Calculated properties

## NaMgBi [P4/nmm]
r2SCAN+rVV10 results
volume: 28.4 Å³/atom

## K2WO3S [C2/m]
HSE results
volume: 21.3 Å³/atom

## magnesium ferrite [Imma]
r2SCAN+U results
volume: 10.5 Å³/atom
lab value: MgFe2O4 (P4122): volume 9.98 Å³/atom (diffraction)

## YRhGe2 [Pnma]
r²SCAN results
volume: 18.0 Å³/atom

## Ba2SrWO6 [R-3]
r²SCAN results
volume: 15.8 Å³/atom

## Sr4Ta2O9 [P321]
HSE results
volume: 15.0 Å³/atom

## Cs2Na2TeSe [P4mm]
r²SCAN results
volume: 37.1 Å³/atom

## RbVN2 [I-42d]
GGA-PBE results
volume: 17.6 Å³/atom

## Na2MnSnTe4 [C2]
r2SCAN+rVV10 results
volume: 32.5 Å³/atom

## SrZnHf2O6 [R3]
HSEsol results
volume: 12.4 Å³/atom

## La2YCl9 [P63]
HSE results
volume: 32.5 Å³/atom

## Y6Ni2Ga [Immm]
r²SCAN results
volume: 24.8 Å³/atom